Computed values

Compound	Symmetry	System	Theory	Remark	Result	measured
ordered W<sub>0.5</sub>Mo<sub>0.5</sub>O<sub>3</sub>	Cmm2	-	GGA-PBE	doubtful	hole effective mass (harmonic mean over directions) 1.648 m₀	-
CSi<sub>2</sub>(100) surface	Imm2	6.4 Å slab	GGA-PBE	-	surface energy per unit area 1.56 J m-2	-
TiNbRu4Al2	R-3m	(10-10) surface, 3.7 Å film	GGA-PBEsol	-	surface energy per unit area 2.97 J m-2	-
B2 MgAu(110) surface	-	18.7 Å slab	PET-MAD-S 1.6 (machine-learned potential)	-	surface energy per unit area 0.99 J m-2	-
ZnHgSeTe	R3m	(11-20) surface, 6.4 Å film	PET-MAD-S 1.6+D3(BJ) (machine-learned potential)	-	surface energy per unit area 0.33 J m-2	-
MnP<sub>2</sub>SnSe<sub>5</sub>S	-	2D slab	LDA	-	magnetic moment 0.50 μB per atom	-
1T-SnSSe	-	2D slab, 3 ML	PBE+D3(BJ)	doubtful	electron affinity (EA) 5.72 eV	-
MgO	Fm-3m	(001) surface, 8.4 Å film	PBE+D3(BJ)	-	ionization potential 5.25 eV	MgO (Fm-3m): ionisation energy 9.1 eV (UPS)
GeSi<sub>2</sub>C<sub>2</sub>Sn	P3m1	-	GGA-PBEsol	doubtful	electronic DOS in a window of about ±0.4 eV centered on the Fermi energy 0.124 states/eV per atom	-
Cs<sub>4</sub>Os<sub>8</sub>O<sub>23</sub>N	C2	-	GGA-PBEsol	-	electronic DOS in a window of about ±0.4 eV centered on the Fermi energy 0.523 states/eV per atom	-
Al2O3	R3m	(11-20) surface, 9.1 Å film	rigid-ion Morse (force field)	-	surface energy per unit area 2.47 J m-2	Al2O3 (phase not stated): mean surface energy 0.905 J/m² (face)
CoPtNi2Si4	P21/m	(001) surface, 7.7 Å film	optB86b-vdW	-	electronic DOS in a window of about ±0.2 eV centered on the Fermi energy 0.467 states/eV per atom	-
LaPd<sub>2</sub>Sb<sub>2</sub> (lanthanum palladium antimonide)	P4/nmm	-	PET-MAD-S 1.6 (machine-learned potential)	-	cell volume per atom 22.9 Å³ per atom	-
Si(110) surface	-	5.8 Å film with H-terminated surfaces	r²SCAN	doubtful: it includes the strain energy of another functional's geometry	E<sub>surf</sub> with the bulk solid and H<sub>2</sub> molecules as reference states 0.142 J m-2	-
vacancy-ordered double perovskite Rb2TeCl6	Fm-3m	-	r²SCAN	-	formation enthalpy -1.48 eV/atom	formation enthalpy -1237 kJ/mol (single crystal, 298 K)
RuNiSi<sub>2</sub> (ruthenium nickel silicide)	P2<sub>1</sub>	(001)-oriented surface, 13.7 Å slab	LDA	doubtful: it includes the strain energy of another functional's geometry	surface energy per unit area 2.24 J m-2	-
MoSi3C4	P3m1	N substituting for C (site 4 of 4), 1 in 16	GGA-PBEsol	-	electronic DOS in a window of about ±0.4 eV centered on the Fermi energy 0.271 states/eV per atom	-
CdZnSSe	P3m1	-	HSE06@PBE	-	calculated E<sub>gap</sub> 1.57 eV	Cd0.5Zn0.5S0.5Se0.5 (wurtzite, P63mc): band gap 2.45 eV (film, 300 K, optical transmission)
Ti<sub>2</sub>N<sub>2</sub>ClBr	Pmm2	2D slab, 1L nanosheet	PBE+D3(BJ)	-	energy of cleavage 0.28 J m-2	-
Y3Sc2InN6	P3m1	Ti substituting for Sc (site 1 of 2), 16.7% Ti	GGA-PBE	-	unit-cell edge length a 3.356 angstrom; cell length c 16.25 angstrom; doped-site bond distance d<sub>avg</sub>, averaged over the 6 nearest neighbours 2.234 angstrom; per-atom volume change ΔV/V<sub>0</sub> -1.222 %	-
Pb<sub>3</sub>SeTe<sub>2</sub>	I4/mmm	-	PBE+rVV10L	-	calculated E<sub>gap</sub> 0.33 eV	-
2H-WTe<sub>2</sub>	P6<sub>3</sub>/mmc	-	LDA	-	calculated E<sub>gap</sub> 0.68 eV	WTe2 (Pmn21): band gap 0.07 eV (nanostructure, 1 layer, micro-focus laser ARPES at 30-40 K)
Ge3Si3N8	P-6	Sb substituting for Ge, 1 in 6	GGA-PBEsol	doubtful	substitutional energy 3.84 eV	-
rocksalt ZrC(001) surface	-	14.0 Å slab	r²SCAN	-	calculated E<sub>gap</sub> 0.00 eV	-
CuPt-ordered InAlP2	R3m	(11-20) surface, 6.1 Å film	PBEsol+D3(BJ)	-	ionization potential 5.37 eV	-
3C-SiC	F-43m	(110) surface, 9.2 Å film, hydrogen-capped	LDA	-	slab thickness between the outermost non-H nuclei 7.647 angstrom; smallest separation between two non-hydrogen atoms 1.859 angstrom	-
GaInO3	R3c	Pb substituting for In, 12.5% Pb	GGA-PBE	doubtful	net magnetic moment of the simulation cell (spin only) 0.926 μ_B	-
HfC (hafnium carbide)	P6<sub>3</sub>/mmc	(0001)-oriented surface, 7.0 Å slab	WC	-	calculated E<sub>g</sub> (direct) 0.882 eV	-
Cu2O	Pn-3m	(111) surface, 7.3 Å film	PBE+U	-	ionization potential 5.00 eV	ionisation energy 5.62 eV (cuprite, simple cubic, (111) face, 300 K, photoemission with 6 eV laser light)
Fe<sub>2</sub>CuPdN (iron copper palladium nitride)	P4/mmm	-	r²SCAN	-	magnetic moment 1.19 μB per atom	-
NaZnSb (sodium zinc antimonide)	-	(100) slab, ~9 Å thick	GGA-PBE	-	calculated E<sub>g</sub> (direct) 0.199 eV	-
Pt<sub>6</sub>SiGe<sub>2</sub>	P-6	-	PET-OMAD-S (machine-learned potential)	-	G<sub>Hill</sub> 34.18 GPa; Young's modulus (Voigt–Reuss–Hill average) 97.15 GPa; maximum zone-centre phonon frequency ω<sub>max</sub> of the modelled cell 362.7 cm^-1; Hill-averaged Poisson ratio 0.421; longitudinal acoustic velocity (polycrystalline average) 3.888 km s⁻¹; transverse elastic wave velocity in the polycrystal 1.434 km s⁻¹	-